Calculated properties

compound & symmetry & system & functional & remark & result & observed \\
\hline
LiCe2ZnIn2 & P-6m2 & - & PET-OMat-S (machine-learned potential) & - & minimum optical phonon frequency ω_min at the Γ point (imaginary modes negative) 53.15 cm⁻¹ & - \\
silicon dioxide & No. 141 & - & B3LYP & - & calculated E_g^dir 9.030 eV & SiO2 (P42/mnm): optical gap 8.75 eV (single crystal, 290 K, optical absorption threshold) \\
NaO4I & I41/a & - & CHGNet 0.3.0 (machine-learned potential) & - & minimum optical phonon frequency ω_min at the Γ point (imaginary modes negative) -80.66 cm⁻¹ & - \\
lead selenite & - & sheet & DFT-PBEsol & - & lattice parameter a 5.887 angstrom; b-axis lattice constant 6.739 angstrom; mean NN distance 1.830 angstrom; distance between the outermost atomic planes 2.609 angstrom; minimum first-shell coordination distance d_min of Pb 2.310 angstrom; longest Pb–X distance (X = first-shell neighbor) 2.615 angstrom & - \\
SnSi9 & I-4m2 & - & DFT-PBE & - & compression modulus 81 GPa & - \\
As2FeO8Sn & No. 12 & - & PBE+U & - & mean atomic volume 13.3 Å³ per atom & - \\
AsSbSeTe2 & No. 44 & - & DFT-PBE & - & N(E) within ~0.2 eV of E_F 0.547 states/eV per atom & - \\
Hf2MoRu3Si3 (hafnium molybdenum ruthenium silicide) & No. 38 & - & rev-vdW-DF2 & - & mean atomic volume 15.1 Å³ per atom & - \\
Zr-Ti-Fe compound ZrTiFe4 & No. 164 & - & DFT-PBE & - & mean atomic volume 13.7 Å³ per atom & - \\
Fe-Co-Ni compound FeCo2Ni & No. 65 & -0.5% biaxial strain in the (001) plane & EAM (force field) & - & mean atomic volume 11.1 Å³ per atom & - \\
cadmium sulphide & No. 187 & - & PBE+D3(BJ) & - & mean atomic volume 20.6 Å³ per atom & CdS (F-43m): volume 24.81 Å³/atom (diffraction) \\
cubic Ba2BiO6Ta & No. 225 & +1% uniaxial strain along [111] & DFT-r2SCAN & doubtful & hole eff. mass (directional harmonic avg.) 0.360 m_e & - \\
CuBe4As3 & P-6m2 & - & PET-OMat-S (machine-learned potential) & - & mean atomic volume 14.7 Å³ per atom & - \\
CuAu-I ordered As2GaIn & No. 115 & - & DFT-PBEsol & - & minimum optical phonon frequency ω_min at the Γ point (imaginary modes negative) 57.11 cm⁻¹ & - \\
zinc-blende InP & F-43m & - & RPBE & - & hole eff. mass (directional harmonic avg.) 0.097 m_e & hole mass 0.4 m_e (sphalerite) \\
anatase titania & - & -3% biaxial strain in the (100) plane, other dimensions held & DFT-PBEsol & without LO-TO splitting & highest-frequency Γ mode without LO–TO splitting 708 cm⁻¹ & unstrained TiO2 (anatase, I41/amd): highest zone-centre phonon 639 cm⁻¹ (powder, Raman) \\
alpha-cristobalite GeO2 & P41212 & -1.6% biaxial strain in the (001) plane & DFT (LDA) & - & calculated E_g^dir 3.020 eV & unstrained GeO2 (rutile, P42/mnm): band gap 4.6 eV \\
rock-salt PbTe & Fm-3m & - & WC & - & mean atomic volume 33.7 Å³ per atom & volume 29.18 Å³/atom (diffraction) \\
chalcopyrite copper gallium selenide & - & at 4 GPa & DFT-PBE & - & (V − V_0)/V_0 -5.645 % & - \\
Bi2Te3 & - & sheet & LDA (VWN) & - & calculated electronic band gap 0.85 eV & - \\
CsRbPdHgI6 & P42/mmc & - & DFT-PBE & - & ΔH_f -0.89 eV/atom & - \\
GdRu2Ge2 (gadolinium ruthenium germanide) & No. 139 & on the lattice of GdFe2Ge2 & DFT-r2SCAN & - & N(E) within ~0.2 eV of E_F 0.550 states/eV per atom; maximum atom-resolved spin moment 6.836 Bohr magnetons & - \\
FeO & Fm-3m & +1% biaxial strain in the (001) plane & DFT-PBEsol & - & density 6.160 g/cm^3; mean NN distance 2.103 angstrom; minimum first-shell coordination distance d_min of O 2.103 angstrom; longest O–X distance (X = first-shell neighbor) 2.146 angstrom; ε_zz (z normal to the (001) plane) -0.990 % & unstrained FeO (wüstite, Fm-3m): density 5.7 g/cm³ \\
HfTi2O6 (hafnium titanium oxide) & No. 164 & - & DFT-PBEsol & - & hole eff. mass (directional harmonic avg.) 0.642 m_e & - \\